Formula  Case  Theory  Result  experiment
cubic GeTe  -  GGA-PBEsol  a-axis length 5.908 Å; mass density 6.450 g/cm³; average nearest-neighbor distance ⟨d_NN⟩ 2.954 Å  a = 5.986 Å (NaCl type), density = 6.14 g/cm³ (halite)
Al  +2% (001) biaxial strain  MACE-MPA-0 (machine-learned potential)  V/N 16.7 A^3/atom  unstrained Al (Fm-3m): volume = 16.60 Å³/atom (diffraction)